Calculated properties

formula; symmetry; case; functional; remark; result; lab value
rhombohedral aluminium carbide; No. 166; V_C⁰ defect (6-fold site), 49-site supercell; optB88-vdW; -; largest local magnetic moment (spin contribution) 0.046 Bohr magnetons; -
orthorhombic titanium diarsenide; No. 58; (010)-oriented surface, t_film = 9.8 Å; DFT (LDA); -; N(E) within ~0.2 eV of EF 0.707 states/eV per atom; -
CrCl3; -; sheet; RPBE; -; ionisation energy 6.67 eV; -
rhombohedral SnSiGe2; No. 160; O_i⁰ defect, 32-atom supercell, referenced to the pure elements; SevenNet-l3i5 (machine-learned potential); -; formation energy E_f -2.00 eV; -
tetragonal Hf5CN4; No. 87; V_Hf⁰ defect (next to 2 C and 4 N), 30-site supercell; DFT-PBEsol; -; "avg. 1NN radial relaxation around the defect (+ outward, − inward) 0.092 angstrom; maximum host-atom displacement 0.124 angstrom"; -
orthorhombic CrTaSe4 (chromium tantalum selenide); No. 31; 2D sheet, 1-layer; rev-vdW-DF2; -; "N(E) within ~0.2 eV of EF 0.372 states/eV per atom; spin polarisation of the electronic states near the Fermi level 12.42 %; largest local magnetic moment (spin contribution) 2.573 Bohr magnetons"; -
hexagonal indium(II) sulfide; No. 187; 2D sheet, N = 2 layers; DFT (LDA); -; electron affinity (EA) 5.08 eV; -
MgZnNi4O8; I-4; -; DFT (LDA); doubtful; "N(E) within ~0.4 eV of EF 0.590 states/eV per atom; spin polarisation of the electronic states near the Fermi level 68.27 %; largest local magnetic moment (spin contribution) 0.692 Bohr magnetons"; -
cubic Na3OCl; No. 221; O_i⁰ defect, 40-site supercell; DFT-r2SCAN; doubtful; largest local magnetic moment (spin contribution) 0.879 Bohr magnetons; -
orthorhombic GeS; Pnma; sheet, 1 layer; GLLB-SC; -; calculated direct band gap 3.084 eV; bulk GeS (Pnma): smallest direct gap 1.6 eV (single crystal, room-temperature absorption)
ZrSi2O6; C222; -; DFT-PBE; -; "a-axis length 5.232 angstrom; unit-cell edge length b 9.968 angstrom; c-axis lattice parameter 6.050 angstrom; mass per unit volume 2.561 g/cm3; mean nearest-neighbour distance 1.674 angstrom; average nearest-neighbor distance around Si (CN = 4) 1.639 angstrom"; -
triclinic LaB2O4Cl; No. 2; Co_B defect (site 1 of 2), substituted fraction x = 1/8; DFT-PBEsol; -; "calculated widest gap in the density of states around EF 1.982 eV; calculated E_gap (HOMO-LUMO) 0.361 eV"; -
stannic oxide; -; (100) thin film, roughly 7 Å in thickness, outermost O sites occupied by Se; DFT-PBE; -; "mean nearest-neighbour distance 2.195 angstrom; thickness between the outermost atoms 8.587 angstrom; dNN between a substituted site and the rest of the film 2.552 angstrom"; -
orthorhombic FeCoB2 (iron cobalt boride); No. 31; (100)-oriented surface, t_film = 9.0 Å; DFT-PBE; -; "N(E) within ~0.2 eV of EF 0.605 states/eV per atom; spin polarisation of the electronic states near the Fermi level -49.42 %; largest local magnetic moment (spin contribution) 1.975 Bohr magnetons"; -
B20 cobalt monogermanide; No. 198; (001)-oriented surface, t_film = 7.0 Å; optB86b-vdW; doubtful: it includes the strain energy of another functional's geometry; surface energy 1.62 J/m²; -
monoclinic La2TaNbO8 (lanthanum tantalum niobium oxide); No. 3; -; HSE06@PBE; -; "calculated widest gap in the density of states around EF 5.525 eV; calculated E_gap (HOMO-LUMO) 5.525 eV"; -
NbTaTi2Si4; Pmmm; neutral Nb-on-Si antisite (site 2 of 2), 32-atom cell, from the pure elements; DFT-PBEsol; -; formation energy E_f 1.21 eV; -
monoclinic Cd2Zn8TeS5Se4; No. 6; -; HSE06@PBE; -; calculated bandgap energy 1.98 eV; -
trigonal WMoN2 (tungsten molybdenum nitride); No. 156; V_N⁰ defect (site 2 of 4), 32-atom supercell, referenced to the pure elements; DFT-PBE; -; formation energy E_f 1.18 eV; -
Cd2AsPSe6; R3; sheet, 1 layer; rVV10; -; cleavage energy Ecl 0.35 J/m²; -
monoclinic Ru3Co4 intermetallic; No. 12; (100)-oriented surface, t_film = 12.4 Å; PET-OMat-S (machine-learned potential); -; surface energy 2.42 J/m²; -
cubic dimagnesium germanide; -; Al_Ge defect, substituted fraction x = 1/8; RPBE; doubtful; "total magnetic moment per cell 0.401 Bohr magnetons; largest local magnetic moment (spin contribution) 0.030 Bohr magnetons"; -
orthorhombic NbW2MoSe8 (niobium tungsten molybdenum selenide); No. 25; V_W⁰ defect (site 2 of 2), 24-site supercell; DFT-PBE; -; N(E) within ~0.4 eV of EF 0.628 states/eV per atom; -
orthorhombic Mg4CdO5 (magnesium cadmium oxide); No. 71; (010)-oriented surface, t_film = 8.8 Å; DFT-PBEsol; doubtful: it includes the strain energy of another functional's geometry; surface energy 0.86 J/m²; -
HfPtS4; C2/m; sheet, 1 layer; PBE+D3(BJ); -; cleavage energy Ecl 0.41 J/m²; -
rhombohedral YSc4N5 (yttrium scandium nitride); No. 166; V_Sc⁰ defect (site 2 of 2), 30-site supercell; vdW-DF2; doubtful: the moment doesn't fit the electron count, so bands are partly filled on this k-mesh; "total magnetic moment per cell 1.86 Bohr magnetons; largest local magnetic moment (spin contribution) 0.259 Bohr magnetons"; -
monoclinic AlAsN2O; No. 9; Cd_Al defect, substituted fraction x = 1/6; DFT-PBEsol; -; "total magnetic moment per cell 1 Bohr magnetons; largest local magnetic moment (spin contribution) 0.192 Bohr magnetons"; -
tetragonal lutetium nickel borocarbide; No. 139; N_B defect, dopant: N, 10%; DFT-PBEsol; doubtful: the average over energy may be far from the value at the Fermi level itself, and can even change the other way; N(E) within ~0.4 eV of EF 0.421 states/eV per atom; -
B3P2Sb; P3m1; (11-20) surface, 10.2 Å film; DFT-PBE; -; "mean nearest-neighbour distance 1.989 angstrom; film thickness t from the outermost nuclear positions 9.650 angstrom; minimum interatomic distance 1.903 angstrom"; -
cubic Si3Ge5; No. 215; -; GFN1-xTB (tight binding); -; "shear modulus (VRH average) 37.61 GPa; Young's modulus (Voigt–Reuss–Hill average) 96.47 GPa; ΔH_mix from the Fd-3m end members Si and Ge -46.25 meV/atom; isotropic Poisson ratio (VRH) 0.282; empirical-model Hv 5.679 GPa; polycrystalline longitudinal sound velocity 5.595 km/s"; -
Sb4Se3Te3; -; Cl_Te defect (site 3 of 3) in a sheet, substituted fraction x = 1/6; DFT-PBEsol; doubtful; work function 4.25 eV; -
rhombohedral Nb2CN; No. 166; (11-20)-oriented surface, t_film = 4.7 Å; PET-OMAD-S (machine-learned potential); -; surface energy 2.94 J/m²; -